Calculated properties

At the DFT-PBEsol level, the (010) face of TiCoNi₂Al₂ (Amm2, No. 38) (6.1 Å thin film) (remark: doubtful: the cell's symmetry or starting geometry may have kept it from a lower structure) shows a density of states within about 0.2 eV of the Fermi energy of 0.828 states/eV per atom.
At the DFT-PBEsol level, In₃AlS₆ (R3, No. 146) shows a volume of 20.6 Å^3/atom.
At the DFT (LDA) level, Ge₂SSe (Pmn2₁, No. 31) shows a computed maximum bandgap in the neighbourhood of the Fermi energy of 0.740 eV and a computed energy of the lowest unoccupied state relative to the highest occupied state of 0.740 eV. In experiments on Ge2SSe (alloy, Pnma), the band gap is 1.38 eV (polarised absorption and photoreflectance).
According to PET-OMAD-S (machine-learned potential), In₂PBr (Pmn2₁, No. 31) has an E_form of -0.24 eV per atom.
At the DFT-PBEsol level, the (010) face of AgGaAsBr (Cc, No. 9) (4.2 Å thin film) shows a surface formation energy of 0.19 J m-2.
At the HSE06@PBE level, a two-dimensional structure of 2H-SnS₂ (2-layer) shows a computed minimum direct band gap of 2.547 eV. As measured, bulk SnS2 (CdI2 type, P-3m1) has a smallest direct gap of 2.88 eV (single crystal, forbidden direct transitions, optical absorption).
At the DFT-PBEsol level, a neutral O interstitial in Mg2Si (Fm-3m) (24-atom cell, Si-rich) shows a defect formation energy of -3.25 eV.
According to DFT-r2SCAN, Cs2Pd2PtS4 (Fmmm) (remark: doubtful: it includes the strain energy of another functional's geometry) has an E_form of -0.91 eV per atom.
At the DFT-PBE level, MnP-type MoAs (Pnma) shows a density of states within about 0.2 eV of the Fermi energy of 0.567 states/eV per atom.
At the DFT-PBEsol level, orthorhombic MoB shows an E_form of -0.55 eV per atom. In experiments on MoB (phase not stated), the formation enthalpy is -21 kcal/mol, or -0.455 eV/atom (298 K).
According to DFT-PBEsol, the (010) face of TiTaSi₄ (Amm2, No. 38) (3.5 Å thin film) has a work function of 4.72 eV.
At the DFT-PBE level, a chlorine substitutional on oxygen in delafossite CuInO₂ (R3̄m, No. 166) (1/14 substitution) shows a computed maximum bandgap in the neighbourhood of the Fermi energy of 0.235 eV and a computed energy of the lowest unoccupied state relative to the highest occupied state of 0.000 eV.